cubic ZnS | PBEsol | lattice constant a 5.351 Å | density 4.225 g/cm³ | mean distance to the nearest neighbour 2.317 Å; vs experiment: a = 5.41 Å (quoted from Landolt-Börnstein), density = 4.1 g/cm³ (β (cubic), theoretical density)